First-principles data

| Crystal | Space group | System | Theory | Volume [Å³ per atom] | experimental value |
|---|---|---|---|---|---|
| rhombohedral ScInN₂ | R-3m | -0.8% biaxial strain in the (0001) plane | PET-OMat-S+D3(BJ) (machine-learned potential) | 11.8 | - |
| orthorhombic Fe₃CoPt₃Ni₅ | Pmm2 | -2.25% biaxial strain in the (001) plane | r2SCAN | 12.1 | - |
| orthorhombic YNiGa₄ | Cmcm | - | PBE | 17.3 | - |
| monoclinic Hf₂TiZrO₈ | P2/m | - | PBE | 12.3 | - |
| HfPtS4 | P2/m | -1.2% biaxial strain in the (100) plane | SevenNet-0+D3(BJ) (machine-learned potential) | 18.6 | - |
| SnSi5 | Imm2 | -3% biaxial strain in the (001) plane | vdW-DF-cx | 21.9 | - |
| orthorhombic WMo₂Si₆ | C222 | -0.75% biaxial strain in the (010) plane | PBEsol | 13.1 | - |
| orthorhombic NaTa₃O₈ | Pmmn | -1.2% uniaxial strain along [010] | SevenNet-0+D3(BJ) (machine-learned potential) | 14.2 | unstrained NaTa3O8 (Ibam): volume = 11.05 Å³/atom (diffraction) |
| monoclinic Sn₂SiC | Cm | - | PET-OMAD-S (machine-learned potential) | 21.4 | - |
| trigonal MgCd₂ZnSe₄ | P3m1 | - | SevenNet-0+D3(BJ) (machine-learned potential) | 26.5 | - |
| rhombohedral CrFe₃O₆ | R3 | - | PBE | 10.0 | - |
| tetragonal BaHfFe₂Si₂ | P4mm | - | SevenNet-0 (machine-learned potential) | 20.1 | - |
| CdSnSbBi | Pmm2 | -2% biaxial strain in the (100) plane | rev-vdW-DF2 | 28.2 | - |
| tetragonal Ti₄CN | I-4m2 | -1% uniaxial strain along [100] | PET-MAD-S 1.6 (machine-learned potential) | 12.9 | - |
| monoclinic HfVO₄ | P2₁/c | -0.8% uniaxial strain along [010] | PBEsol | 11.0 | - |
| trigonal MgZn₂S₃ | P3m1 | - | PBE | 21.1 | - |
| tetragonal Ba₃ZrTi₂O₉ | P4/mmm | +0.5% biaxial strain in the (001) plane | PET-MAD-S 1.6 (machine-learned potential) | 13.6 | - |
| monoclinic InSbTe₃ | Cm | at 1 GPa | LDA | 29.5 | - |
| trigonal ZrTiN₂ | P3m1 | +0.5% biaxial strain in the (0001) plane | LDA | 10.4 | - |
| rhombohedral SnCdTe₂ | R-3m | - | PET-OMat-S (machine-learned potential) | 30.7 | - |
| tetragonal CaPdF₄ | I4/mcm | - | CHGNet 0.3.0 (machine-learned potential) | 14.1 | - |
| tetragonal K₂V₃O₈ | P4bm | - | PBE+U | 17.2 | - |
| hexagonal WMo₇N₈ | P-6m2 | - | PET-OMat-S (machine-learned potential) | 10.1 | - |
| 2H-SnS₂ | - | - | optB88-vdW | 23.4 | - |